Benchmark for Y3MnAu5 (R-3)

Lattice constant a
- expt.: 8.49 Å (293 K, diffraction)
- calculated, PBEsol: 8.405 Å
- calculated, PBE: 8.552 Å

Lattice constant c
- expt.: 18.144 Å (293 K, diffraction)
- calculated, PBE: 18.21 Å
- calculated, PBEsol: 17.97 Å

Volume
- expt.: 20.97 Å³/atom (293 K, diffraction)
- calculated, r2SCAN: 21.1 Å³/atom
- calculated, PBE: 21.36 Å³/atom
- calculated, r2SCAN+rVV10: 20.82 Å³/atom